WMoSe2Te2 (P-6m2) by GLLB-SC → directional harmonic mean hole mass ⟨1/mh*⟩⁻¹ 0.841 m_e
Ca2TiSnO6 (#123) by DFT-PBEsol → density ρ 4.671 g/cc, nearest-neighbor distance averaged over all atoms 2.092 Å, cell length a 3.940 Å, lattice parameter c 7.846 Å, average of the 6 shortest interatomic distances from the Sn site 1.991 Å
LiCuS (P63/mmc), +3% biaxial strain in the (0001) plane, other dimensions held by DFT-r2SCAN (remark: without LO-TO splitting) → ω_max(Γ) 343 cm⁻¹
Cu3Au-type PtCu3, at 5 GPa by revTPSS → atomic volume 12 A^3/atom
ordered Ba0.75Ca0.25Cl2 (#221) by DFT-PBE → atomic volume 32 A^3/atom
ordered GaAs0.8Sb0.2 (#8), +3% uniaxial strain along [010] by PET-OMat-S (machine-learned potential) → E_strain 6.137 meV/atom, uniaxial normal stress (compression negative) 2.566 GPa
WSSe, sheet by HSE06@PBE → calculated smallest valence-to-conduction band gap at the same k-point 2.259 eV
ZrNbTi2Si4 (#47) by PET-OMat-S (machine-learned potential) → atomic volume 16 A^3/atom
InGaAl2S6 (#146) by MACE-MPA-0 (machine-learned potential) → enthalpy of formation -0.7 eV atom⁻¹
Ti2Mo2SeTe7 (#156) by rev-vdW-DF2 → mean density of states in a window of roughly ±0.4 eV centred on EF 0.459 states/eV per atom
Na2PtCl6 (#225) by DFT (LDA) → atomic volume 22 A^3/atom
Pt3Ge2 (#63), +2.4% uniaxial strain along [010] by DFT-PBEsol → cell length a 3.421 Å, lattice parameter b 12.46 Å, lattice parameter c 7.537 Å, density ρ 15.10 g/cc, nearest-neighbor distance averaged over all atoms 2.554 Å, min. Pt–1NN distance 2.538 Å
ordered Si0.5Ge2.5C (#156) by GFN1-xTB (tight binding) → atomic volume 18 A^3/atom
tetragonal perovskite BaTiO3 by vdW-DF-cx (remark: doubtful) → directional harmonic mean hole mass ⟨1/mh*⟩⁻¹ 1.157 m_e
AlAsO4 (I-4) by DFT-PBE → calculated band-gap energy 4.5 eV
K2Sn2Se5 (#15), +2% biaxial strain in the (010) plane by PBE0@PBE → calculated band-gap energy 2.2 eV
GeSi5C5Sn (#146), -2% biaxial strain in the (0001) plane by RPBE → calculated band-gap energy 1.7 eV
B1 PbS by DFT (LDA) (remark: without LO-TO splitting) → ω_max(Γ) 83 cm⁻¹; vs expt.: highest zone-centre phonon 65 cm⁻¹ (at 300 K)
Al4PAsSb2 (#156) by DFT-PBE → enthalpy of formation -0.3 eV atom⁻¹
1T-HfSe2 (P-3m1), +1.5% shear strain between [11-20] and [0001] by optB88-vdW → lowest zone-centre optic mode frequency (negative when imaginary) 95.76 cm⁻¹
CdZnW2O8 (P2) by DFT-HSE06 → calculated smallest valence-to-conduction band gap at the same k-point 4.420 eV
Ce2ZrO6 (#164) by DFT-PBEsol → calculated band-gap energy 1.8 eV
Ru6MoSi6 (#191) by DFT-PBEsol (remark: doubtful: it includes the strain energy of another functional's geometry) → enthalpy of formation -0.3 eV atom⁻¹
CdGeS2 (#140), +3.6% biaxial strain in the (001) plane by rev-vdW-DF2 → cell length a 8.710 Å, lattice parameter c 5.852 Å, density ρ 3.728 g/cc, nearest-neighbor distance averaged over all atoms 2.443 Å, min. Ge–1NN distance 2.282 Å, distance from Ge to its farthest first-shell neighbor 2.282 Å